Calculated properties

crystal  symmetry  system  experimental value  method  remark  result
trigonal ordered In₀.₂₅Ga₀.₇₅Te  #156  uniaxial ε_[11̄00] = +2%, ε_⊥ = 0  -  PBE+D3(BJ)  -  strain energy 2.341 meV atom⁻¹; uniaxial stress (tension positive) 1.276 GPa
rhombohedral NbTaLi₂O₆  #146  -  -  LDA  doubtful  electron effective mass m* 1.12 m_e
Hf2NbGeO8  C2/m  -  -  SevenNet-0 (machine-learned potential)  -  compression modulus 195 GPa
monoclinic ordered Ta₀.₅Nb₀.₅P  #8  -  -  PW91  -  DOS within ~0.4 eV of E_F 0.517 states/eV per atom
trigonal GaScAu₂S₄  #164  -  -  r2SCAN+D3(BJ)  -  ΔH_f -1.0 eV per atom
hexagonal Co₃Nb₃Ge₂Si  #189  -  -  PBE  -  theoretical band gap 0.0 eV
orthorhombic tridymite (silicon dioxide)  #20  +3% uniaxial strain parallel to [010]  -  CHGNet 0.3.0 (machine-learned potential)  -  strain energy 1.731 meV atom⁻¹; uniaxial stress (tension positive) 1.127 GPa
Hg2O  Pn-3m  -  -  r2SCAN+D3(BJ)  doubtful  DOS within ~0.2 eV of E_F 0.280 states/eV per atom
tetragonal Bi₂O₂S (bismuth oxysulphide)  #139  -  -  HSE06@PBE  -  theoretical minimum direct band gap 2.311 eV
trigonal Zn₅CdS₃Te₃  #156  -  -  PET-OMAD-S (machine-learned potential)  -  compression modulus 55 GPa
cubic PbCuCoMn  #216  -  -  MACE-MPA-0 (machine-learned potential)  -  compression modulus 122 GPa
cubic Mo (molybdenum)  #229  -  density 10220 kg/m³ (>99% pure), a = 3.15 Å (bcc, 298 K)  PBEsol  -  calculated density 10.39 g/cm³; average nearest-neighbor distance 2.711 Å; a-axis lattice constant 3.130 Å; average Mo-site bond length (8 nearest neighbors) 2.711 Å
tetragonal Nb₂Ta₂CN₃  #139  -  -  LAK  -  theoretical band gap 0.0 eV
BiInSe3  -  sheet, +1.6% biaxial strain in its plane  -  r2SCAN  doubtful  IP 6.5 eV
rhombohedral ordered Ge₀.₂₅Si₀.₇₅  #160  -  -  HSEsol  -  theoretical band gap 1.0 eV
Na2PtO6  R-3  at 1.5 GPa  -  GLLB-SC  -  theoretical band gap 2.1 eV
MnP-type nickel monogermanide  -  -  volume 13.40 Å³/atom (diffraction)  PBE  -  average volume per atom 14 Å^3/atom
tetragonal NbGaSr₃O₇  #107  -  -  PBEsol  -  a-axis lattice constant 3.924 Å; length of lattice vector c 20.92 Å; calculated density 5.543 g/cm³; average nearest-neighbor distance 2.086 Å; distance from gallium to the closest atom in its first coordination shell 1.933 Å; maximum first-shell bond length around gallium 1.974 Å
monoclinic ordered GeS₀.₃₇₅Se₀.₆₂₅  #10  -  -  PET-OMAD-S (machine-learned potential)  without LO-TO splitting  highest phonon wavenumber at q = 0 (without LO–TO splitting) 220 1/cm
BaSrHfZrO6  P42/mmc  -  -  PBEsol  -  ΔH_f -3.4 eV per atom
orthorhombic Ti₂Hf₂CN₃  #25  -  -  PBE  -  average volume per atom 11 Å^3/atom
SeS  C2  C2 order with 33% unlike pairs  -  PBE+D3(BJ)  -  theoretical minimum direct band gap 1.229 eV
BaCaLaAsO6  F-43m  -  -  PBE  -  ΔH_f -2.4 eV per atom
trigonal Mg₄GeSiO₈  #156  +1.6% uniaxial strain parallel to [0001]  -  WC  -  electron effective mass m* 0.41 m_e
rhombohedral Au₅As  #155  -  -  WC  -  total density of states (TDOS) at E_F 0.309 states/eV per atom
orthorhombic ordered Sn₀.₅Ge₀.₅S  #31  external pressure of 2 GPa  -  rVV10  -  a-axis lattice constant 3.874 Å; unit-cell edge length b 10.90 Å; length of lattice vector c 4.313 Å; calculated density 4.658 g/cm³; average nearest-neighbor distance 2.570 Å; distance from sulfur to the closest atom in its first coordination shell 2.466 Å
tetragonal BaTiO3  P4mm  -1% biaxial strain in the (100) plane  unstrained BaTiO3 (P4mm): highest zone-centre phonon 515 cm⁻¹ (single crystal, Raman)  PBEsol  without LO-TO splitting  highest phonon wavenumber at q = 0 (without LO–TO splitting) 510 1/cm
tetragonal GaPO₄ (gallium orthophosphate)  #82  -  GaPO4 (trigonal, P3121): formation enthalpy -1413 kJ/mol  r2SCAN  -  ΔH_f -2.3 eV per atom
TaNbN2  P-6  -  -  PBEsol  -  a-axis lattice constant 5.189 Å; length of lattice vector c 5.781 Å; calculated density 11.15 g/cm³; average nearest-neighbor distance 2.074 Å; distance from niobium to the closest atom in its first coordination shell 2.043 Å; maximum first-shell bond length around niobium 2.170 Å
trigonal Zn₅CdS₆  #156  +3% (0001) biaxial strain  -  HSE06  -  theoretical minimum direct band gap 2.929 eV
hexagonal ordered In₀.₅Ga₀.₅Se  #187  -  -  LDA  -  average volume per atom 26 Å^3/atom
rhombohedral Li₈PbO₆ (octalithium plumbate)  #148  +6.75% [11̄00]/[0001] shear strain  -  PBEsol  -  strain energy 7.841 meV atom⁻¹; shear stress 4.037 GPa